First-principles data

* Ca2YGa3 (space group P4/mmm, no. 123): PBEsol (ρλ)_c 23.54 10⁻¹⁶ Ω m², Voigt-Reuss-Hill Poisson ratio ν_VRH 0.210, longitudinal sound speed in the polycrystalline material 4.609 km s⁻¹, isotropic aggregate VS 2.791 km s⁻¹, ΘD (elastic) 323.1 K
* TaRu3 (space group I4/mmm), on the lattice of WRu3: PBEsol resistivity–mean free path product in the basal plane 5.618 10⁻¹⁶ Ω m², (ρλ)_c 5.567 10⁻¹⁶ Ω m²
* CsMg2GaSe4 (space group I-42m, no. 121): HSE06 calculated direct gap Eg,dir 2.215 eV, directionally averaged hole effective mass (harmonic mean) 0.794 m_0, Hill-averaged shear modulus GH 13.75 GPa, Young's modulus (Voigt–Reuss–Hill average) 36.57 GPa, Voigt-Reuss-Hill Poisson ratio ν_VRH 0.330, longitudinal sound speed in the polycrystalline material 3.652 km s⁻¹
* InCrO2 (space group R-3m), +1% biaxial strain in the (11-20) plane: PBEsol (remark: without LO-TO splitting) maximum zone-center phonon frequency (no LO-TO splitting) 498 cm-1
* La6Al3ZnCd2 (space group Cmmm, no. 65): r²SCAN mean interatomic distance between zinc and its 14 nearest neighbouring atoms 3.571 angstrom
* HgNi (space group Pm-3m), -0.75% biaxial strain in the (001) plane: HISS calculated VBM–CBM gap 0.00 eV
* Cu2ZnI4 (space group I-42m, no. 121), +2% strain along [100], no Poisson relaxation: GFN1-xTB (tight binding) energy relative to the unstrained structure 1.138 meV atom⁻¹, applied uniaxial stress (σ > 0 for tension) 0.539 GPa
* InGa2AlO6 (space group R-3, no. 148): LDA directionally averaged hole effective mass (harmonic mean) 1.810 m_0
* ScMnCuPt (space group F-43m, no. 216): MACE-MPA-0 (machine-learned potential) lowest zone-center optical phonon frequency (negative if imaginary) 82.92 cm-1
* Rb2PdBr4 (space group I4/mmm, no. 139): HSE06 calculated VBM–CBM gap 2.88 eV
* PbTe (space group P63/mmc, no. 194), +2.4% isotropic strain within the (11-20) plane: HSE06 calculated VBM–CBM gap 0.45 eV [expt.: unstrained PbTe (phase not stated): band gap = 0.31 eV (300 K, at L point)]
* L12 TiPd3 (space group Pm-3m), +3% uniaxial strain along [111]: LAK volume 16.0 Å3/atom [expt.: unstrained TiPd3 (Pm-3m): volume = 13.94 Å³/atom (diffraction)]